1T-PtSe2 in P-3m1 / DFT-LDA / volume 19.2 Å³ per atom [measured: volume 20.18 Å³/atom (diffraction)]
B2 ErCd / MACE-MPA-0 (machine-learned potential) / volume 25.6 Å³ per atom
B2 TiPt in Pm-3m / r²SCAN+rVV10 / volume 15.7 Å³ per atom [measured: volume 16.26 Å³/atom (diffraction)]
Ag2 Co1 Ge1 O4 in P-3m1, +2% biaxial strain in the (10-10) plane / PBE+D3(BJ) / volume 13.3 Å³ per atom
Cr3 Li1 O8 in Pnnm, no spin / r2SCAN meta-GGA / volume 11.4 Å³ per atom
Ba1 Hg1 in Pm-3m, +2% biaxial strain in the (001) plane / PBE+D4 / volume 36.5 Å³ per atom
Ti2 W1 in I4/mmm, -0.75% biaxial strain in the (001) plane / PET-OMAD-S (machine-learned potential) / volume 16.0 Å³ per atom
ordered MgS0.5Se0.5 in P3m1 / DFT (PBEsol) / volume 24.3 Å³ per atom
In1 Li2 Pb1 in Fm-3m / PET-OMat-S (machine-learned potential) / volume 21.0 Å³ per atom
Ag1 Ge2 Lu2 in P4/mbm / DFT (PBE) / volume 20.8 Å³ per atom
Ba2 Bi2 O5 in P21/c, +2.4% biaxial strain in the (001) plane / DFT (PBE) / volume 20.3 Å³ per atom
Cu2 N1 P1 Pb1 in P4/mmm / WC / volume 15.7 Å³ per atom
Cl3 Cs1 Mn1 in R-3m / PET-OMat-S (machine-learned potential) (remark: not the ground state) / volume 29.2 Å³ per atom [measured: volume 27.94 Å³/atom (diffraction)]
Nb2 O9 Pb3 Sr1 in P-3m1 / DFT (PBEsol) / volume 15.6 Å³ per atom
Bi1 F12 K2 Sb1 in Cmmm / PET-OMAD-S (machine-learned potential) / volume 17.6 Å³ per atom
Cu3 Ni1 Pt2 in P-3m1 / EAM (force field) / volume 12.5 Å³ per atom
K2PdBr4 in I4/mmm / PW91 / volume 32.8 Å³ per atom [measured: K2PdBr4 (P4/mmm): volume 33.79 Å³/atom (diffraction)]
Cr1 N3 Nb1 Zr1 in I4mm, +0.5% biaxial strain in the (001) plane / PET-OMat-S (machine-learned potential) / volume 11.0 Å³ per atom
Cu2 Ni1 Sn1 in Cmcm, -1% biaxial strain in the (001) plane / DFT-LDA / volume 12.8 Å³ per atom [measured: unstrained Cu2 Ni1 Sn1 (Fm-3m): volume 13.26 Å³/atom (diffraction)]
Al1 B5 N6 in Cm / PET-MAD-S 1.6 (machine-learned potential) / volume 6.6 Å³ per atom
O3 Sc1 Y1 in R3c / DFT (PBEsol) / volume 12.6 Å³ per atom
ordered InAs0.5Sb0.5 in P-4m2 / r2SCAN meta-GGA / volume 25.3 Å³ per atom
orthorhombic CrVO4, +1.6% biaxial strain in the (010) plane / PET-OMat-S (machine-learned potential) (remark: not the ground state) / volume 12.5 Å³ per atom [measured: unstrained CrVO4 (Cmcm): volume 11.38 Å³/atom (diffraction)]
Pb2ZrNbO6 in Pmm2 / optB88-vdW / volume 14.2 Å³ per atom